Computed values

CdZn₅SeTe₅ (#156) was studied in DFT (PBEsol), where its cell volume per atom equals 27.9 Å3/atom.
Within optB88-vdW, TiSiC₂ (#160) (-2% (0001) biaxial strain) is found to have a cell volume per atom of 11.7 Å3/atom.
Within DFT (PBE), HfTiGe₂ (#51) (+1.5% (001) biaxial strain) is found to have a cell volume per atom of 17.8 Å3/atom.
V₅CN₄ (#166) was studied in GFN1-xTB (tight binding), where its cell volume per atom equals 8.4 Å3/atom.
Within GFN1-xTB (tight binding), CuAu-ordered Ga₂AsP (+3% (001) biaxial strain) is found to have a cell volume per atom of 23.8 Å3/atom.
Within DFT (PBE), Bi₂RuFeO₆ (#146) (+3% (0001) biaxial strain) (remark: doubtful) is found to have a cell volume per atom of 13.0 Å3/atom.
stishovite (SiO₂) (#136) (under 4 GPa pressure) was studied in BKS (force field), where its cell volume per atom equals 7.6 Å3/atom. Experimentally, SiO2 (P42/mnm) at ambient pressure has a volume of 7.77 Å³/atom (diffraction).
Within DFT (PBE), double perovskite Ba₂ScNbO₆ is found to have a cell volume per atom of 14.3 Å3/atom.